Calculated properties

At the r2SCAN level, orthorhombic VIr₅ (Cmmm, No. 65) shows a bulk modulus K of 355 GPa. At the r²SCAN+U level, CoSn(BO3)2 (R-3) shows a theoretical smallest direct gap of 3.79 eV. According to G0W0 from HSE06 (with r²SCAN's spin-orbit coupling added), trigonal PbSn₃O₈ (P3₂21, No. 154) (start: HSE06) has a minimum direct G0W0 band gap with spin-orbit coupling (HSE06 starting point) of 3.59 eV and an excess of the smallest direct quasiparticle bandgap over the fundamental one in one-shot GW from HSE06, with spin–orbit interaction of 0.00 eV. At the r2SCAN level, orthorhombic SrNiAl₄(130) surface (Cmcm, No. 63) (spin polarization neglected) (remark: perhaps lowered by a distortion) shows a γ_surf of 1.04 J m-2. At the HSE06 level, monoclinic HfSnO₄ (P2/c, No. 13) shows a magnetic moment of 0.00 μB per atom. According to r2SCAN, tetragonal Hf₂Pd(107) surface (I4/mmm, No. 139) has a workfunction of 3.78 eV. At the r²SCAN+rVV10 level, monoclinic ordered CuInSe₁.₅S₀.₅ (C2, No. 5) shows a magnetic moment of 0.00 μB per atom. In experiments on Bi2WO6 (Pca21), the volume is 13.53 Å³/atom (296 K, diffraction). At the r2SCAN level, Bi2WO6 (Aea2) shows a volume per atom of 13.9 Å^3/atom. According to optB86b-vdW, In3S4 (R-3m) has a density of 5.01 g/cc, a formation energy with respect to competing phases of 15 meV/atom and a N(EF) of 0.15 per eV per atom. According to PBEsol, orthorhombic CaMg₄Ir (Pmma, No. 51) has a formation energy per atom of -0.22 eV atom⁻¹. At the HSE06 level, monoclinic AgZnGaTe₃ (Cm, No. 8) shows a theoretical band gap Eg of 0.93 eV. In experiments on ZnCr2O4 (Fd-3m), the volume is 10.32 Å³/atom (298 K, diffraction). According to PBEsol, at 300 K with vibrations, cubic ZnCr₂O₄ (Fd-3m, No. 227) has a V(300 K) from PBEsol including phonons of 10.17 Å^3/atom. According to r2SCAN, Hf2ZnN (Cmcm) has a modulus of rigidity (G) of 108 GPa and a Young's modulus E of 265 GPa. At the G0W0 from r²SCAN (with r²SCAN's spin-orbit coupling added) level, orthorhombic Hf₃WN₆ (Cmc2₁, No. 36) shows a theoretical lowest direct G₀W₀ quasiparticle gap including SOC of 2.96 eV and a theoretical energy difference between the lowest direct and fundamental quasiparticle gaps (G₀W₀ including spin–orbit coupling) of 0.33 eV. According to Boltzmann equation in r²SCAN, with Sb's mass set to 31, wurtzite-derived Mg₂SbN₃ (temperature: 300, mass of: Sb, mass: 31.0) has a relative coherence contribution to the lattice thermal conductivity at room temperature (BTE, r2SCAN, one element's mass changed) of 0.62 %, a four-phonon contribution to the total scattering rate of heat-carrying phonons at room temperature with one element's mass modified (BTE, r2SCAN) of 3.0 %, a mean free path above which phonons carry half of the heat at room temperature (Boltzmann transport equation, r²SCAN, altered mass for one element) of 151.8 nm, a BTE-calculated LTC along the a axis at room temperature using r2SCAN with one element assigned a different mass of 56.78 W/m-K, a r2SCAN lattice thermal conductivity κ_lat in the b direction at room temperature from the Boltzmann transport equation with one element's mass altered of 62.55 W/m-K and a κph ∥ c (300 K, phonon BTE, DFT-r2SCAN, modified mass for one element) of 72.00 W/m-K. According to r²SCANh, monoclinic In₂Ti₂O₇ (C2/m, No. 12) has a high-frequency relative permittivity of 3.97, a frequency of the lowest-lying optic mode at the zone centre of 110 cm⁻¹ and a highest Γ-point phonon frequency including LO–TO splitting of 994 cm⁻¹. According to r2SCAN, ReNi2 (Immm) has a volume per atom of 11.8 Å^3/atom. According to r2SCAN, tetragonal ordered AgIn₀.₅Ga₀.₅S₂(001) surface (I-42m, No. 121) (remark: may be polar) has a γ_surf of 1.15 J m-2. Experimentally, Ca3Al2O6 (Pm-3m) has a volume of 13.43 Å³/atom (diffraction). At the HSE06 level, rhombohedral Ca₃Al₂O₆ (R-3m, No. 166) shows a volume per atom of 13.8 Å^3/atom. At the r2SCAN level, tetragonal Cu₂ZnSiSe₄ (I-42m, No. 121) shows a magnetic moment of 0.00 μB per atom. Experiment gives Ni8Ge2B3 (Pmmn) a volume of 10.26 Å³/atom (diffraction). At the r2SCAN level, orthorhombic Ni₈Ge₂B₃ (Pmmn, No. 59) shows a volume per atom of 9.8 Å^3/atom. As measured, YbSn3 (Pm-3m) has a formation enthalpy of -42.1 kcal/mol (AuCu3 type). According to r2SCAN, AuCu3-type YbSn₃ has a formation energy per atom of -0.42 eV atom⁻¹. At the r²SCAN, with independent particles level, SrPd2Al5 (Immm) shows a 193 nm k value of the film of 1.58, a 193 nm refractive index (RI) of the film of 0.95 and a thickness needed to block 193 nm light to OD 3 of 72 nm. Experiment gives NaSr4B3N6 (Im-3m) a density of 3.754 g/cm³ (cubic, calculated from X-ray cell). At the r2SCAN level, cubic NaSr₄B₃N₆ (Im-3m, No. 229) shows a density of 3.80 g/cc, a formation energy with respect to competing phases of -60 meV/atom and a cohesive energy per atom of 5.22 eV atom⁻¹.